First-principles data

compound & symmetry & lab value & method & V/N [Å³ per atom] \\
\hline
ordered Cs₀.₅Li₀.₅O & Cmcm, No. 63 & - & DFT (r2SCAN) & 21 \\
Ag₂Ca & I4/mmm, No. 139 & Ag2Ca (Imma): volume = 23.05 Å³/atom (diffraction) & DFT (r2SCAN) & 22 \\
As₄GeTe₇ & P3̄m1, No. 164 & - & optB86b-vdW & 28 \\
beryllium diboride & R3m, No. 160 & - & DFT-PBEsol & 7 \\
AsBiBr₂Zn & Pm, No. 6 & - & r2SCAN+D4 & 32 \\
LiS₃Ta & R3c, No. 161 & - & DFT (r2SCAN) & 19 \\
In₂Te₃Tl₂ & R3̄m, No. 166 & - & r2SCAN+rVV10 & 36 \\
Tl2TeO3 & P21/c & Tl2TeO3 (Pban): volume = 20.07 Å³/atom (diffraction) & r2SCAN+rVV10 & 20 \\